{"compound": "IrNi3Ge2", "space_group": "Pmc21", "system": "Al substituting for Ge (next to 4 Ir and 5 Ni), on 1 of 8 sublattice sites", "method": "hybrid DFT (HSE06)", "density of states within about 0.4 eV of the Fermi level [states/eV per atom]": 0.253}
{"compound": "SnGe8Si3", "space_group": "Pmm2", "system": "neutral missing Ge atom (site 6 of 8), supercell size: 24 atoms, reference: pure elements", "method": "SCAN", "defect formation energy [eV]": 1.86}
{"compound": "CoSe2", "system": "(100) film, roughly 9 angstroms thick", "method": "rMS-RPBEl", "work function [eV]": 4.99}
{"compound": "Ge3SSeTe", "space_group": "Cm", "system": "(010) facet, film 9.9 angstroms in thickness", "method": "DFT-PBEsol", "electron affinity [eV]": 4.19}
{"compound": "Pd12Au3Bi", "space_group": "P4/mmm", "system": "neutral missing Au atom (site 2 of 2), supercell size: 32 atoms, reference: pure elements", "method": "PET-OMAD-S (machine-learned potential)", "defect formation energy [eV]": 1.72}
{"compound": "MgZr", "system": "(001) film, thickness ≈ 10 Å, indexed as {100} in the underlying cubic cell, Ag substituted for the outermost Mg", "method": "EV93", "work function [eV]": 2.95}
{"compound": "Zn7S4Se3", "space_group": "Cm", "system": "neutral missing S atom (site 4 of 4), supercell size: 28 atoms, reference: pure elements", "method": "DFT (r2SCAN)", "defect formation energy [eV]": 4.07}
{"compound": "ordered Hg0.5Zn0.5Se", "space_group": "Cm", "system": "(010) facet, film 10.3 angstroms in thickness", "method": "SG4", "calculated smallest direct gap [eV]": 0.895}
{"compound": "TaRu3", "space_group": "P63/mmc", "system": "(0001) facet, film 8.7 angstroms in thickness", "method": "hybrid DFT (HSE06)", "remark": "doubtful", "density of states within about 0.2 eV of the Fermi level [states/eV per atom]": 0.735}
{"compound": "Ca2Zn2In", "space_group": "P4/mbm", "system": "Sn substituting for In, on 1 of 6 sublattice sites", "method": "DFT-PBEsol", "remark": "doubtful", "substitution energy [eV]": -0.33}
{"compound": "La2Rh2Ga", "space_group": "Cmce", "system": "(110) facet, film 10.1 angstroms in thickness", "method": "PET-OMat-S (machine-learned potential)", "surface energy [J/m2]": 0.97}
{"compound": "KTlCdSnTe4", "space_group": "I222", "method": "DFT-PBEsol", "bulk modulus [GPa]": 23}
{"compound": "YLu2TaO7", "space_group": "Cmcm", "system": "neutral missing Y atom, supercell size: 44 atoms, reference: pure elements", "method": "PET-OMat-S (machine-learned potential)", "defect formation energy [eV]": 13.07}
{"compound": "CrHfCN", "space_group": "Cm", "system": "neutral missing N atom, supercell size: 32 atoms, reference: pure elements", "method": "DFT (r2SCAN)", "defect formation energy [eV]": 2.85}
{"compound": "Zr4IrGa", "space_group": "P4/mcc", "system": "neutral Zr-on-Ga antisite, 24-atom cell", "method": "DFT (r2SCAN)", "mean outward shift of the defect site's first shell of neighbours [Å]": 0.059, "largest shift of a host atom [Å]": 0.073}
{"compound": "InSb2Te3Se", "space_group": "Pm", "method": "r²SCAN+D3(BJ)", "calculated band gap [eV]": 0.00}
{"compound": "Fe2Ir", "space_group": "C2/m", "system": "(110) facet, film 7.9 angstroms in thickness", "method": "DFT (r2SCAN)", "work function [eV]": 4.34}
{"compound": "TiCoGe2", "space_group": "P4/nmm", "system": "neutral Ti vacancy, 32-atom cell", "method": "DFT (r2SCAN)", "mean outward shift of the defect site's first shell of neighbours [Å]": -0.039, "largest shift of a host atom [Å]": 0.106}
{"compound": "orthorhombic CuGeO3", "system": "Fe substituting for Ge, on 1 of 6 sublattice sites", "method": "hybrid DFT (HSE06)", "remark": "not the ground state; doubtful", "calculated widest gap near the Fermi level [eV]": 2.594, "net spin moment of the cell [μB]": 4, "largest spin moment on one atom [μB]": 4.082, "measured": "undoped CuGeO3 (Pmma): optical gap 3.5 eV (roughly, at an unstated temperature, from the absorption edge)"}
{"compound": "TaWSe3Te", "space_group": "Imm2", "system": "neutral W vacancy, 24-atom cell, from the pure elements", "method": "rVV10", "defect formation energy [eV]": 2.44}
{"compound": "NiV2O6", "space_group": "C2/c", "system": "(001) facet, film 10.6 angstroms in thickness", "method": "hybrid DFT (HSE06)", "net moment [μB/atom]": 0.22}
{"compound": "Pd7Al3", "space_group": "C2/m", "method": "r²SCAN+D3(BJ)", "remark": "doubtful: it includes the strain energy of another functional's geometry", "energy of formation [eV/atom]": -0.77}
{"compound": "CsVAsPS7", "space_group": "P1", "method": "TM", "remark": "doubtful: it includes the strain energy of another functional's geometry", "energy of formation [eV/atom]": -0.63}
{"compound": "La2Ni3AlGe4", "space_group": "P-4m2", "system": "Ga substituting for Ge (site 1 of 3), 25% Ga doping", "method": "PBEsol+DMFT", "largest lasting moment of a d shell in the paramagnet [μB]": 0.053, "largest instantaneous moment of a d shell [μB]": 0.998}